When La2PtNi3 in R-3m, no. 166 is calculated with HSE06, the calculated band gap is 0.00 eV.
We ran DD-RSH-CAM on Sc2AsPO6 in R3m, no. 160 and found that its calculated band gap is 6.29 eV.
We ran GGA-PBEsol on In5Ga2As2Sb5 in R3m, no. 160 (at 2 GPa) and found that its density of electronic states g(E) within roughly 0.4 eV on either side of the Fermi level is 0.061 states/eV per atom.
We ran OFR2 on YLu2Au3 in P4/mmm, no. 123 and found that its reflectivity at 589 nm is 51.61 %, its refractive index at 589 nm is 1.339, its refractive index at 193 nm is 1.783 and its imaginary part of the refractive index at 193 nm is 2.055.
When double perovskite Ba2FeMoO6 is calculated with MACE-MPA-0 (machine-learned potential), the volume is 13.8 Å³ per atom. When it is measured, the volume is 13.13 Å³/atom (diffraction).
We ran HSE06+D3(BJ) on C12H4Br4O2 in P2_1/c, no. 14 and found that its volume is 14.4 Å³ per atom. When it is measured, the volume is 14.55 Å³/atom (100 K, diffraction).
When Ni4Cu3Ag2 in Imm2 is calculated with mBEEF, the density of electronic states g(E) within roughly 0.2 eV on either side of the Fermi level is 0.686 states/eV per atom, the DOS spin polarization near E_F is -53.97 % and the highest spin magnetic moment among all atomic sites is 0.737 μ_B.
When Nb2MoWSe8 in Pm, no. 6 (-2% biaxial strain in the (001) plane) is calculated with GFN1-xTB (tight binding) (remark: doubtful: it relaxed to a cell whose proportions differ from the given one's by over 8%), the density of electronic states g(E) within roughly 0.4 eV on either side of the Fermi level is 0.631 states/eV per atom, the E(ε) − E(0) is 6.636 meV/atom and the average in-plane stress (σ_xx + σ_yy)/2 (tensile > 0) is -3.038 GPa.